First-principles data

Formula  Symmetry  System  observed  Functional  Remark  Result
SrHfO<sub>3</sub> perovskite with 1 Mg on Hf sites and 1 oxygen vacancy per 8 f.u.  -  zero-stress geometry in P1, lowest-energy atomic arrangement found, axes chosen so that a<sub>pc</sub> ≤ b<sub>pc</sub> ≤ c<sub>pc</sub>  -  r2SCAN+rVV10  not checked against measurements  lattice constant a 4.060 Å; lattice constant b 4.064 Å; lattice constant c 4.071 Å; volume per formula unit 67.19 Å³; mean bond angle at the anions that join octahedra 158.6 degrees; largest deviation of a cell angle from 90° 0.1 degrees
polar Pca2₁ Hf<sub>0.5</sub>Zr<sub>0.5</sub>O<sub>2</sub> containing Gd on 6.25% of cation sites together with compensating O-site vacancies on 1.56% of O sites  -  (001) film, biaxial strain ε = +1%, one quasi-random cation arrangement in a Hf<sub>15</sub>Zr<sub>15</sub>Gd<sub>2</sub>O<sub>63</sub> cell  -  r2SCAN+rVV10  not checked against measurements  lattice constant a 5.321 Å; lattice constant b 5.108 Å; lattice constant c 5.064 Å
180° domain wall on (010) in polar orthorhombic (Pca21) Zr<sub>0.944</sub>Ti<sub>0.056</sub>O<sub>2</sub>  -  tetragonal distortion of equal sign in both domains, polar layers at the same height, 1 random configuration, cell size 216 sites  -  r2SCAN+rVV10  -  lattice constant a (of a single domain) 5.264 Å; lattice constant b (of a single domain) 5.042 Å; lattice constant c (of a single domain) 5.069 Å
Hf-doped BaTiO<sub>3</sub> perovskite (6 Hf replacing Ti per 8 f.u.)  -  one quasi-random cell, stress-free, space group Pmc21, pseudocubic axes a ≤ b ≤ c  -  LDA  not checked against measurements; its symmetry isn't settled  lattice constant a 4.072 Å; lattice constant b 4.080 Å; lattice constant c 4.110 Å; volume per formula unit 68.29 Å³; mean bond angle at the anions that join octahedra 175.1 degrees
ytterbium-doped AlN, hexagonal BN-like polymorph with planarity enforced, 16.7% cation-site doping  -  unstressed, disorder represented by a single Al<sub>40</sub>Yb<sub>8</sub>N<sub>48</sub> quasirandom cell  -  r2SCAN+rVV10  not checked against measurements  lattice constant a 3.387 Å; lattice constant c 4.329 Å
tetragonal NiZn  -  -  a = 2.76, c = 3.22 Å (β1, tetragonal AuCu type)  r2SCAN  -  lattice constant a 2.6906 Å; lattice constant c 3.1927 Å
anatase TiO2 with 1 Ba for Ti and 1 O vacancy in 12 formula units  -  lowest arrangement found, stress-free, space group P1, the ideal anatase cell's axes a ≤ b  -  LDA  not checked against measurements; the anatase cell is partly reconstructed  lattice constant a 3.465 Å; lattice constant b 3.693 Å; lattice constant c 10.743 Å; volume per formula unit 34.33 Å³; largest deviation of a cell angle from 90° 2.7 degrees
Hf<sub>0.5</sub>Zr<sub>0.5</sub>O<sub>2</sub>:Ce (Pca2₁, Ce on 6.25% of cation sites)  -  unstressed, disorder represented by a single Hf<sub>15</sub>Zr<sub>15</sub>Ce<sub>2</sub>O<sub>64</sub> quasirandom cell  -  HSE06  not checked against measurements  lattice constant a 5.276 Å; lattice constant b 5.071 Å; lattice constant c 5.098 Å
Pca2₁ Hf<sub>0.5</sub>Zr<sub>0.5</sub>O<sub>2</sub>:N (6.25% anion-site substitution, 3.12% of O sites vacant for charge compensation)  -  unstressed, disorder represented by a single Hf<sub>16</sub>Zr<sub>16</sub>O<sub>58</sub>N<sub>4</sub> quasirandom cell  -  LDA  not checked against measurements  lattice constant a 5.149 Å; lattice constant b 5.024 Å; lattice constant c 5.032 Å
Gd–Ti co-doped polar o-phase HfO<sub>2</sub> (Pca2_1) with Gd on 6.25% and Ti on 3.12% of cation sites, compensated by vacancies on 1.56% of O sites  -  unstressed, disorder represented by a single Hf<sub>29</sub>Gd<sub>2</sub>TiO<sub>63</sub> quasirandom cell  -  LDA  not checked against measurements  lattice constant a 5.184 Å; lattice constant b 5.004 Å; lattice constant c 5.028 Å
lutetium-doped wurtzite GaN (16.7% of cation sites)  -  (0001) film, biaxial strain ε = -2%, one quasi-random cation arrangement in a Ga<sub>40</sub>Lu<sub>8</sub>N<sub>48</sub> cell  -  PBEsol  not checked against measurements  lattice constant a 3.203 Å; lattice constant c 5.319 Å
wurtzite AlN alloyed with Li and Si at 8.33% and 16.7% of the cation sites, respectively  -  unstressed, disorder represented by a single Al<sub>36</sub>Si<sub>8</sub>Li<sub>4</sub>N<sub>48</sub> quasirandom cell  -  PBEsol  not checked against measurements  lattice constant a 3.091 Å; lattice constant c 4.958 Å
zinc blende AlN with Mg on 4.17% of the cation sites and O on 4.17% of the anion sites  -  stress-free, one quasi-random Al46Mg2N46O2 cell  -  r2SCAN  not checked against measurements  lattice constant a 4.379 Å
zb-GaN:Lu with Lu on 4.17% of cation sites  -  unstressed, disorder represented by a single Ga<sub>46</sub>Lu<sub>2</sub>N<sub>48</sub> quasirandom cell  -  r2SCAN  not checked against measurements  lattice constant a 4.525 Å
rutile TiO<sub>2</sub> with 2 Ti replaced by In and 1 oxygen vacancy in a supercell of 8 formula units  -  lowest-energy config. found, stress = 0, s.g. Imm2, ideal-rutile axes a ≤ b  -  r2SCAN+rVV10  not checked against measurements  lattice constant a 4.675 Å; lattice constant b 4.675 Å; lattice constant c 3.084 Å; volume per formula unit 33.63 Å³; largest deviation of a cell angle from 90° 3.9 degrees
polar orthorhombic (Pca21) ZrO2 with Ti on 9.38% of the cation sites  -  stress-free, one quasi-random Zr29Ti3O64 cell  -  r2SCAN+rVV10  not checked against measurements  lattice constant a 5.275 Å; lattice constant b 5.030 Å; lattice constant c 5.065 Å
indium-doped AlN, hexagonal BN-like polymorph with planarity enforced, 8.33% cation-site doping  -  unstressed, disorder represented by a single Al<sub>44</sub>In<sub>4</sub>N<sub>48</sub> quasirandom cell  -  r2SCAN  not checked against measurements  lattice constant a 3.326 Å; lattice constant c 4.240 Å
wurtzite GaN with Li on 2.08% of the cation sites and Ti on 4.17% of the cation sites  -  stress-free, one quasi-random Ga45Ti2LiN48 cell  -  LDA  not checked against measurements  lattice constant a 3.159 Å; lattice constant c 5.136 Å
layered hexagonal (held flat) AlN with Be on 16.7% of the cation sites and Hf on 16.7% of the cation sites  -  stress-free, one quasi-random Al32Be8Hf8N48 cell  -  PBEsol  not checked against measurements  lattice constant a 3.316 Å; lattice constant c 4.303 Å
rock salt AlN with compensating vacancies on 2.08% of the cation sites and compensating vacancies on 2.08% of the N sites  -  stress-free, Al47N47 cell  -  PBEsol  -  lattice constant a 4.051 Å
pyrochlore bismuth iridate  -  -  a = 10.311 Å (cubic pyrochlore, single crystal, 90 K, single-crystal X-ray diffraction)  r2SCAN  -  lattice constant a 10.334 Å
SrZnSb2  Pnma  axes b < c < a  a = 23.05, b = 4.37, c = 4.46 Å (diffraction, on the paper's own axes)  r2SCAN  without dispersion, so weakly bound layers or chains may lie too far apart  lattice constant a 23.066 Å; lattice constant b 4.399 Å; lattice constant c 4.443 Å
Zn/Nb co-doped zinc-blende GaN (25% Zn and 12.5% Nb, as fractions of cation sites)  -  unstressed, disorder represented by a single Ga<sub>30</sub>Zn<sub>12</sub>Nb<sub>6</sub>N<sub>48</sub> quasirandom cell  -  r2SCAN  not checked against measurements  lattice constant a 4.569 Å
wurtzite AlN alloyed with Ca and Ti at 16.7% and 16.7% of the cation sites, respectively  -  unstressed, disorder represented by a single Al<sub>32</sub>Ca<sub>8</sub>Ti<sub>8</sub>N<sub>48</sub> quasirandom cell  -  PBEsol  not checked against measurements  lattice constant a 3.255 Å; lattice constant c 5.090 Å